Calculated properties

[PET-OMat-S (machine-learned potential)] Cu₂GeS₃ (Imm2, No. 44), +1.5% equibiaxial strain in (001): V/N = 19.0 Å3/atom
[rVV10] NbMn₂S₆ (C2/m, No. 12): V/N = 18.7 Å3/atom
[r2SCAN] Hf3AuCu2Zn3 (P-62m): V/N = 16.4 Å3/atom
[rev-vdW-DF2] Mo₂WVSe₅Te₃ (Pm, No. 6), at a pressure of 3 GPa: V/N = 21.0 Å3/atom
[HSE12s] SrTaO₃ (I4/mcm, No. 140): V/N = 12.9 Å3/atom
[r²SCAN-L] Cu₃P (Pm3̄m, No. 221): V/N = 20.9 Å3/atom [experiment: Cu3P (P63cm): volume = 12.48 Å³/atom (diffraction)]
[r2SCAN] Pd3InSn2 (P-6m2), at 1 GPa: V/N = 20.3 Å3/atom
[LDA] AsSeCl (P2₁/m, No. 11): V/N = 22.7 Å3/atom
[PBEsol] Hf₅TaAg₂ (P4̄m2, No. 115), ε_[001] = -1.2%, uniaxial: V/N = 19.3 Å3/atom
[LDA] Cu₁₀AlPt (P6̄2m, No. 189): V/N = 11.5 Å3/atom
[MACE-MPA-0 (machine-learned potential)] Ba₄Pd (Pm3̄m, No. 221): V/N = 54.1 Å3/atom
[PET-MAD-S 1.6 (machine-learned potential)] HfPt3Zn2 (P4/mmm) (remark: doubtful: it relaxed to a cell whose proportions differ from the given one's by over 8%): V/N = 15.4 Å3/atom